DFT results

| formula | symmetry | case | functional | remark | calculated smallest direct gap [eV] | experiment |
|---|---|---|---|---|---|---|
| SnHfO3 | R-3 | - | HSE06@PBE | - | 4.125 | - |
| GeBi2S2Te2 | R3m | sheet, 1 layer | DFT (LDA) | doubtful: the gap is so narrow that the bands may be crossed or inverted | 0.310 | - |
| chalcopyrite MgSiN2 | I-42d | - | HSE06@PBE | - | 4.976 | MgSiN2 (Pna21): smallest direct gap = 6.35 eV (film, optical transmittance) |
| CaMoO4 | I41/a | (001) slab, 8.3 Å film | hybrid DFT (HSE06) | - | 4.872 | bulk CaMoO4 (tetragonal scheelite, I41/a): band gap = 3.79 eV (powder, UV-vis diffuse reflectance) |
| As2Se3 | C2/m | 2D form, 1 layer | HSE06@PBE | - | 1.382 | bulk As2Se3 (phase not stated): smallest direct gap = 2.0 eV (single crystal, 300 K, optical absorption) |
| Bi2Sb2SeSTe4 | Cm | sheet, 1 layer | PBE0@PBE | - | 1.974 | - |
| ordered Mg0.5Zn0.5Se | P3m1 | (11-20) slab, 6.2 Å film | PBE0@PBE | - | 4.102 | - |
| InGa2As2Sb | P3m1 | (11-20) slab, 8.5 Å film | HSE06+D3(BJ) | - | 1.547 | - |